1. Ba2LuTaO6 [Fm-3m]: an optimally tuned hybrid with spin-orbit coupling computed E_gap 5.62 eV
2. Cs₂PtSb₂ [Cmmm, orthorhombic]: PBE saturation magnetization 0.03 T, absolute value of the spin polarization at EF 19 %, energy advantage of parallel spin alignment over the best alternative arrangement 5 meV per magnetic atom
3. BaCsI₃ [Pnma, orthorhombic]: PBE atomic volume 56.8 Å³ per atom
4. FeN₂Nd [P3₁21, trigonal]: r²SCAN (remark: 4f levels left out) computed direct band gap 1.49 eV
5. N₃WY [Pna2₁, orthorhombic]: r²SCAN heat of formation -1.19 eV per atom
6. LuNO₂Th [P3m1, trigonal]: HSE06 computed direct band gap 4.38 eV, density ρ 10.12 g/cc
7. CaSe₂ [Pnnm, orthorhombic]: PBE heat of formation -1.23 eV per atom
8. C₃CsMnN₃ [Fm3̄m, cubic]: r²SCAN atomic volume 18.5 Å³ per atom [experiment: volume 18.64 Å³/atom (293 K, diffraction)]
9. IrMgSn₃ [P3₁21, trigonal]: PBE magnetic moment per atom 0.00 μB/atom
10. FRb [P6₃/mmc, hexagonal]: r²SCAN density ρ 3.89 g/cc, formation energy with respect to competing phases 11 meV per atom, cohesive energy of the solid 3.67 eV per atom [experiment: FRb (Fm-3m): cohesive energy 3.55 eV per atom; FRb (NaCl structure, Fm-3m): density 3.844 g/cm³ (298 K, X-ray density, X-ray diffraction)]
11. F₅RbRe [P4/mmm, tetragonal]: r2SCAN+rVV10 heat of formation -2.56 eV per atom
12. TiP2 [Pnma]: PBEsol magnetic moment per atom 0.00 μB/atom